We ran PBEsol on WGeTi [I4mm] and found that its formation energy from the elements is -0.3 eV per atom.

When antiperovskite potassium auride oxide (-1% biaxial strain in the (001) plane) is calculated with PBE0@PBE, the calculated direct band gap is 2.626 eV.

We ran r²SCAN+D3(BJ) on CdCl2-type cadmium(II) bromide (+3% uniaxial strain along [11-20]) (remark: doubtful) and found that its direction-averaged hole mass mh (harmonic mean) is 1.280 m0.

When NaCdSi [P4/nmm] is calculated with PET-MAD-S 1.6 (machine-learned potential), the atomic volume is 23 A^3/atom.

We ran r²SCAN+D3(BJ) on rutile germanium oxide [P42/mnm] and found that its atomic volume is 9 A^3/atom. Experiment gives GeO2 (P42/mnm) a volume of 9.20 Å³/atom (diffraction).

We ran r²SCAN on 6H-carborundum (+3% uniaxial strain along [0001], other dimensions held) and found that its me* is 0.63 m0. When unstrained SiC (6H, P63mc) is measured, the electron mass is 0.69 m_e.

We ran PET-MAD-S 1.6 (machine-learned potential) on BN [F-43m] and found that its lattice thermal conductivity at 300 K, averaged over x, y and z is 859.7 W/m·K and its direction-averaged lattice contribution to the thermal conductivity at 300 K with every element isotopically pure is 1675 W/m·K. In experiments on BN (F-43m), the thermal conductivity is 740 W/(m K) (cubic, 296 K).

When PtNiAl3 [P3m1] is calculated with r²SCAN, the formation energy from the elements is -0.9 eV per atom.

We ran spline MEAM (force field) on bcc wolfram (-2% biaxial strain in the (001) plane) and found that its atomic volume is 16 A^3/atom. When unstrained W (Im-3m) is measured, the volume is 15.85 Å³/atom (298 K, diffraction).

When GeSi3 [P3m1] (+1.6% biaxial strain in the (0001) plane, other dimensions held) is calculated with PBEsol, the calculated direct band gap is 0.389 eV.

When InPS4 [I-4] is calculated with PET-OMat-S+D3(BJ) (machine-learned potential), the formation energy from the elements is -0.5 eV per atom.

When boron monoarsenide [P-6m2] is calculated with rev-vdW-DF2 (remark: doubtful), the lattice parameter c is 7.449 Å.